First-principles data

formula	symmetry	case	method	remark	result	experiment
Cs₂ClBr	R3̄m	-	DFT-PBEsol	-	static εr 6	-
AlInO₃	R3̄c	-	DFT-r2SCAN	-	electron band mass 0.31 m_0	-
Hf3ZrCN3	Pm	-	PET-OMAD-S (machine-learned potential)	without LO-TO splitting	highest Γ-point phonon frequency 692 cm-1	-
MgSiO₃	Cm	-	DFT-PBEsol	-	calculated electronic band gap 1.6 eV	MgSiO3 (enstatite, Pbca): band gap 8.8 eV (300 K, normal-incidence specular reflectance)
In2GaAs3	I-4m2	on the lattice of In2GaSb3	DFT-r2SCAN	-	frequency of the lowest Γ-point optical mode (negative values denote imaginary frequencies) 55.63 cm-1	-
4H-PbI₂	-	-	PBE0	-	calculated electronic band gap 3.5 eV	PbI2 (P63mc): band gap 2.44 eV (nanostructure, 27 nm, band-edge photoluminescence peak wavelength)
AlPtCoTi	Pmmm	-	DFT-PBE	-	mean atomic volume 14 Å³ per atom	-
Sn₂S₃Se	P3m1	-	r2SCAN+D3(BJ)	-	mean atomic volume 23 Å³ per atom	-
MoW₂O₉	Cmmm	(001) biaxial strain, ε = -0.5%	DFT-PBE	-	mean atomic volume 15 Å³ per atom	-
Pt₂GeSi	Pmc2₁	under biaxial strain of +2% in the (001) plane, other dimensions fixed	DFT-PBE	-	mean density of states in a window of roughly ±0.2 eV centred on EF 0.268 states/eV per atom; E_strained − E_unstrained 12.86 meV per atom; mean in-plane stress (negative in compression) 5.925 GPa	-
WTiMo2Te8	Pmm2	+0.75% uniaxial strain along [100]	rev-vdW-DF2	-	mean atomic volume 26 Å³ per atom	-
SiGe	P63/mmc	+1.2% uniaxial strain along [11-20]	GFN1-xTB (tight binding)	-	frequency of the lowest Γ-point optical mode (negative values denote imaginary frequencies) 50.11 cm-1	-